{"formula": "CuMgCa", "sg": "No. 157", "case": "Au dopant on a Cu site (next to 3 Ca and 6 Mg), substitution level 1/18", "xc": "r2SCAN meta-GGA", "energy of substitution [eV]": -1.63}
{"formula": "TiMoSi", "sg": "Pnma", "case": "(001) surface, 8.0 Å film", "xc": "vdW-DF2", "WF [eV]": 4.31}
{"formula": "monoclinic Cu2SiS3", "case": "Ag dopant on a Si site, substitution level 1/6", "xc": "HSE06 hybrid DFT", "remark": "doubtful: it includes the strain energy of another functional's geometry", "energy of substitution [eV]": 3.63}
{"formula": "C15 ThMg2", "case": "neutral B in an interstitial position, 24 atoms per supercell", "xc": "MS-PBEl", "N(E) within ~0.4 eV of EF [states/eV per atom]": 0.898}
{"formula": "InNbZr2 (110) surface", "sg": "No. 123", "case": "d_slab = 12.4 Å", "xc": "DFT (PBEsol)", "specific surface energy [J/m²]": 1.75}
{"formula": "ordered GaP0.75Sb0.25", "sg": "No. 8", "xc": "HSE06 hybrid DFT", "shortest nearest-neighbor distance [Å]": 2.338}
{"formula": "YHBrI", "case": "neutral Y vacancy in a sheet, 36 atoms per supercell", "xc": "DFT (PBEsol)", "total spin magnetic moment of the cell [μ_B]": 3}
{"formula": "Pd2Ag5", "sg": "P-1", "case": "neutral Ag vacancy (next to 6 Ag and 6 Pd), 28-atom cell, Ag-rich", "xc": "DFT (PBEsol)", "energy of formation [eV]": 1.45}
{"formula": "Cu2AgSbS4", "sg": "No. 121", "case": "neutral Cu self-interstitial, 32-atom supercell, elemental reference states", "xc": "SevenNet-0 (machine-learned potential)", "energy of formation [eV]": 0.44}
{"formula": "MnSb2 (manganese diantimonide)", "sg": "No. 205", "case": "(111) face, d_slab = 11.2 Å", "xc": "r2SCAN meta-GGA", "N(E) within ~0.4 eV of EF [states/eV per atom]": 0.400, "spin polarization near the Fermi level [%]": 6.52, "maximum site-projected spin moment [μ_B]": 4.030}
{"formula": "Fe2Ca2Ge2N", "sg": "No. 12", "case": "O dopant on a N site, substitution level 1/4", "xc": "DFT (PBEsol)", "N(E) within ~0.4 eV of EF [states/eV per atom]": 0.560, "spin polarization near the Fermi level [%]": -4.52, "total spin magnetic moment of the cell [μ_B]": 2.289, "maximum site-projected spin moment [μ_B]": 1.264}
{"formula": "tetragonal STO", "case": "As dopant on an O site (6-fold site), substitution level 1/24", "experiment": "undoped SrTiO3 (I4/mcm): band gap 3.2 eV (single crystal, 4.2 K, spectroscopic ellipsometry)", "xc": "MS0", "calculated largest eigenvalue gap in the neighborhood of the Fermi level [eV]": 0.777, "calculated energy separation between the highest filled and lowest empty states [eV]": 0.000}
{"formula": "Sc2C (discandium carbide)", "sg": "No. 164", "case": "Pb dopant on a Sc site, substitution level 1/18", "xc": "r2SCAN meta-GGA", "energy of substitution [eV]": 1.69}
{"formula": "ordered Rb0.8K0.2H", "sg": "No. 166", "xc": "SCAN", "calculated band gap [eV]": 3.36}
{"formula": "Sn3Ag2Se8", "sg": "No. 12", "case": "Al dopant on a Sn site (site 2 of 2), substitution level 1/6", "xc": "BEEF-vdW", "energy of substitution [eV]": -0.65}
{"formula": "ordered Sn0.5Ge1.5O3", "sg": "No. 146", "xc": "MACE-MPA-0 (machine-learned potential)", "remark": "doubtful: it includes the strain energy of another functional's geometry", "formation energy from the elements [eV/atom]": -1.55}